With DFT (r2SCAN), we obtain for CaRhGe3 (I4mm) a calculated energy band gap of 0.00 eV.
With DD-r²SCANH with spin-orbit coupling, we obtain for ZnSiF6 (R-3) a calculated energy band gap of 12.73 eV.
With DD-r²SCANH with spin-orbit coupling, we obtain for LaGaOS2 (Pbcm) a calculated energy band gap of 3.43 eV. As measured, LaGaOS2 (Pbcm) has a band gap of 3.0 eV (diffuse reflectance).
With hybrid DFT (HSE06), we obtain for Li2ThTe3 (C2/m) a calculated energy band gap of 1.85 eV.
With r²SCANh, we obtain for Be2TeS (I-42d) a calculated energy band gap of 3.12 eV.
Calculations on Bi2Se3 (C2/m) with hybrid DFT (HSE06) yield a calculated energy band gap of 0.84 eV. In the lab, Bi2Se3 (quintuple-layer structure, R-3m) shows a band gap of 0.3 eV (ARPES).
Calculations on β-GaN with DFT (r2SCAN) yield a calculated energy band gap of 2.13 eV. Experimentally, it has a band gap of 3.3 eV (cubic).
Calculations on Sc2Co12P7 (P-6) with r²SCAN+rVV10 yield a calculated energy band gap of 0.00 eV.
With hybrid DFT (HSE06), we obtain for GeTeCl2 (Pnna) a calculated energy band gap of 1.88 eV.
Calculations on AgGaOS (P21/c) with hybrid DFT (HSE06) yield a calculated energy band gap of 1.92 eV.
With HSE06+D3, we obtain for ZnC2S2O6F6 (R-3) a calculated energy band gap of 8.14 eV.
With hybrid DFT (HSE06), we obtain for Sc(NH3)Cl3 (P-1) a calculated energy band gap of 5.41 eV.
Calculations on La3Si2 (P4/mbm) with r²SCAN+rVV10 yield a calculated energy band gap of 0.00 eV.
With DFT (r2SCAN), we obtain for ScPd15Cu4 (P4/mmm) a calculated energy band gap of 0.00 eV.
With revTPSS, we obtain for inverse perovskite Sc3InN a calculated energy band gap of 0.00 eV.
Calculations on VMn (Pm-3m) with DFT (r2SCAN) yield a calculated energy band gap of 0.00 eV.
With hybrid DFT (HSE06), we obtain for Zn3Ta2O8 (C2/c) a calculated energy band gap of 5.45 eV. Measurements on it find a band gap of 4.5 eV (powder, UV-Vis diffuse reflectance).
With hybrid DFT (HSE06), we obtain for BaCu2SnS4 (P3121) a calculated energy band gap of 1.63 eV. Experiment gives it a band gap of 1.96 eV (powder, 295 K, diffuse reflectance).
With r²SCANh, we obtain for GeV4Se8 (I-4m2) a calculated energy band gap of 0.31 eV.
Calculations on Mg7ReO6(O2)5 (P1) with hybrid DFT (HSE06) yield a calculated energy band gap of 0.73 eV.
Calculations on AsSeS5 (P1) with hybrid DFT (HSE06) yield a calculated energy band gap of 2.86 eV.
With DFT (r2SCAN), we obtain for Sc2Mg2Ti (I4/mmm) a calculated energy band gap of 0.00 eV.
With G0W0 with spin-orbit coupling, we obtain for Zr15SnO32 (P1) a calculated energy band gap of 5.41 eV.
Calculations on Cu72Si23Bi (P-6m2) with DFT (r2SCAN) yield a calculated energy band gap of 0.00 eV.
Calculations on Ag2PbHgSe2S2 (C2) with hybrid DFT (HSE06) yield a calculated energy band gap of 0.10 eV.
Calculations on LaI2F (P63/mmc) with hybrid DFT (HSE06) yield a calculated energy band gap of 3.70 eV.
Calculations on Sn16O31S (Fmm2) with r²SCANh yield a calculated energy band gap of 1.95 eV.
With DD-RSH-CAM with spin-orbit coupling, we obtain for monoclinic InTaO4 a calculated energy band gap of 6.52 eV.
With DFT (r2SCAN), we obtain for Tb2PtZn (P21/m) (remark: 4f levels left out) a calculated energy band gap of 0.00 eV.
With hybrid DFT (HSE06), we obtain for SrHf(AsO4)2 (C2/m) a calculated energy band gap of 5.87 eV.
Calculations on RuGa15Bi8P8 (P1) with HSEsol yield a calculated energy band gap of 0.00 eV.
With r²SCAN+rVV10, we obtain for Cu2In2TeS3 (C2) a calculated energy band gap of 0.33 eV.